1. (11-20)-oriented Al2As5BGa2 surface in R3m, 7.8 Å thick film: HISS theoretical electronic band gap 1.8 eV
2. In2Ga6P7As in Cm: DFT (PBEsol) unit cell dimension a 13.67 Å, lattice parameter b 7.879 Å, c 7.887 Å
3. CInTiV in P-3m1, Sn_In, 1 of 8 replaced: DFT (r2SCAN) near-Fermi-level density of states (DOS, window half-width ≈ 0.4 eV) 0.527 states/eV per atom
4. NbSn2S6, sheet: hybrid DFT (HSE06) E_vac − E_F 6.1 eV
5. rock-salt zinc oxide in Fm-3m, Ca_Zn, doped with 3.7% calcium: hybrid DFT (HSE06) theoretical largest eigenvalue gap in the neighborhood of the Fermi level 2.783 eV, theoretical energy gap between occupied and unoccupied states 2.783 eV [measured: undoped ZnO (phase not stated): band gap = 3.4 eV (Zn-excess phosphor)]
6. Hf2Ti2Al3 in Cmmm, neutral Al vacancy, 28-atom cell: mBEEF near-Fermi-level density of states (DOS, window half-width ≈ 0.4 eV) 0.645 states/eV per atom
7. (100)-oriented Al2GaInP4 surface in I-42m, 5.6 Å thick film: MACE-MPA-0 (machine-learned potential) surface energy 0.9 J m-2
8. orthorhombic germanium selenide, Nb_Ge, doped with 6.25% niobium: hybrid DFT (HSE06) theoretical largest eigenvalue gap in the neighborhood of the Fermi level 0.784 eV, theoretical energy gap between occupied and unoccupied states 0.784 eV, total spin moment m_s of the cell 3 μ_B, largest local spin magnetic moment μ_spin 1.907 μ_B [measured: undoped GeSe (Pnma): band gap = 1.13 eV (single crystal, room-temperature absorption)]
9. AlGaS3 in Pnma, Li_i×, 40 atoms/cell: DFT (r2SCAN) theoretical largest eigenvalue gap in the neighborhood of the Fermi level 3.273 eV, theoretical energy gap between occupied and unoccupied states 0.000 eV
10. B2 cobalt aluminide in Pm-3m, Au_Al, 1 of 16 replaced: hybrid DFT (HSE06) (remark: doubtful: it includes the strain energy of another functional's geometry) ΔE_sub 3.0 eV
11. (100)-oriented Nb2Ta2Ti surface in C2/m, 20.0 Å thick film: hybrid DFT (HSE06) near-Fermi-level density of states (DOS, window half-width ≈ 0.2 eV) 1.086 states/eV per atom
12. Sc2Cu4AlGa5 in Cmmm: optB86b-vdW (remark: doubtful: it includes the strain energy of another functional's geometry) formation energy from the elements -0.3 eV per atom
13. HgMnSe2 in R-3m: DFT (r2SCAN) cell volume per atom 24 A^3/atom
14. CuMoNi2 in P4/mmm: DFT (PBEsol) formation energy from the elements 0.0 eV per atom
15. Zr2VCoCu2 in C2/m: PET-OMat-S (machine-learned potential) transverse sound velocity v_t of the polycrystalline aggregate 2.524 km s⁻¹, Debye characteristic temperature from elastic data 341.1 K
16. Br2FKSn in P21/m: r2SCAN+D3(BJ) hole effective mass m_h* harmonically averaged over directions 0.996 m_e